| compound | space group | system | experimental value | theory | remark | highest-frequency Γ mode without LO–TO splitting [cm^-1] |
|---|---|---|---|---|---|---|
| ordered Ca₀.₂₅Sr₀.₇₅S | Cmmm | - | - | GGA-PBEsol | without LO-TO splitting | 259 |
| TaZr₂ | P6/mmm | - | - | SOGGA | without LO-TO splitting | 188 |
| InSbSeTe₂ | C2/m | +1% [010] uniaxial strain | - | rVV10 | without LO-TO splitting | 165 |
| Pd7In | I4/mmm | +1% uniaxial strain along [100] | - | GFN1-xTB (tight binding) | without LO-TO splitting | 186 |
| Mg2Hg2ZnTe5 | R3m | - | - | PET-OMat-S (machine-learned potential) | without LO-TO splitting | 258 |
| TiRu2 | Fd-3m | on the lattice of TiCo2 | - | SevenNet-0 (machine-learned potential) | without LO-TO splitting | 466 |
| ordered AgZnAl₀.₅Ga₀.₅Te₃ | P1 | at a pressure of 3 GPa | - | PET-MAD-S 1.6 (machine-learned potential) | without LO-TO splitting | 338 |
| CaLaNi | Cmcm | - | - | r²SCAN | without LO-TO splitting | 163 |
| CoCu5 | P4/mmm | +2.25% uniaxial strain along [001] | - | HSE | without LO-TO splitting | 226 |
| Mg2Cd5STe6 | R3m | +2.4% biaxial strain in the (0001) plane | - | GGA-PBEsol | without LO-TO splitting | 352 |
| InGa₃P₃Bi | R3m | - | - | MACE-MPA-0 (machine-learned potential) | without LO-TO splitting | 348 |
| HgSc₂Se₂Te₂ | C2 | - | - | GGA-PBEsol | without LO-TO splitting | 279 |
| C3Si2 | Imm2 | - | - | GFN1-xTB (tight binding) | without LO-TO splitting | 982 |
| InSbO3 | R3m | at 4.5 GPa | - | r²SCAN | without LO-TO splitting | 717 |
| Pd₂AgZn | Fm-3m | at a pressure of 4 GPa | - | r²SCAN | without LO-TO splitting | 207 |
| tetragonal SiS₂ | I-42d | shear strain of +2.25% between the [110] and [001] directions | unstrained SiS2 (bulk chain structure of edge-sharing tetrahedra, Ibam): highest zone-centre phonon 630 cm⁻¹ (Raman) | GGA-PBEsol | without LO-TO splitting | 541 |
| ordered Sn₀.₂Ge₀.₈S₀.₂Se₀.₈ | R3m | -2% [0001] uniaxial strain | - | GGA-PBEsol | doubtful: it relaxed to a cell whose proportions differ from the given one's by over 8%; without LO-TO splitting | 230 |
| Pd₄CuIn | P3m1 | - | - | SevenNet-0 (machine-learned potential) | without LO-TO splitting | 204 |
| Cs₂RbPF₆ | Fm-3m | lattice parameters set to Cs₂RbAsF₆ values | - | SOGGA | without LO-TO splitting | 456 |
| Ba₂Mg₂P₂O | P6₃/mmc | - | - | GGA-PBEsol | without LO-TO splitting | 540 |
| Ca₂SnTe₃ | Immm | +1% [010] uniaxial strain | - | GGA-PBEsol | without LO-TO splitting | 180 |
| Hf₂PS₂ | R-3m | - | - | optB88-vdW | without LO-TO splitting | 382 |
| NbWMoSi₆ | Fmm2 | - | - | PET-MAD-S 1.6 (machine-learned potential) | without LO-TO splitting | 410 |
| RbKCaSnO₄ | P2/m | +3% biaxial (001) strain at constant perpendicular cell length | - | GGA-PBEsol | without LO-TO splitting | 487 |
| Mg₂Cu₃Zn₃ | Amm2 | - | - | GGA-PBEsol | without LO-TO splitting | 313 |
| SrThBr₆ | C2/m | - | - | r2SCAN+D3(BJ) | without LO-TO splitting | 190 |
| Nb₂W₅ | R-3m | - | - | PET-OMAD-S (machine-learned potential) | without LO-TO splitting | 229 |
| SbGa₃P₂As₂ | P3m1 | at a pressure of 4 GPa | - | PET-MAD-S 1.6 (machine-learned potential) | without LO-TO splitting | 384 |
| AsSeCl | P3m1 | +3% biaxial (0001) strain at constant perpendicular cell length | - | rVV10 | without LO-TO splitting | 242 |
| SrIn₂I₄ | C2/m | - | - | r2SCAN+rVV10 | without LO-TO splitting | 135 |
| Ag₂CdSnSTe₃ | Cm | - | - | r²SCAN | without LO-TO splitting | 294 |
| Al7As5Sb2 | R3m | at 1.5 GPa | - | HSE | without LO-TO splitting | 397 |